Simulation summary

KAuCl4 in P21/c | r2SCAN | lattice constant a: 8.764 Å | lattice constant b: 6.411 Å | lattice constant c: 12.26 Å | density: 3.665 g/cm³ | mean distance to the nearest neighbour: 2.450 Å | β of the conventional cell: 96.34 °; vs lab value: a = 8.619, b = 6.35, c = 12.169 Å (178 K, X-ray diffraction, on the paper's own axes), density = 3.75 g/cm³ (monoclinic)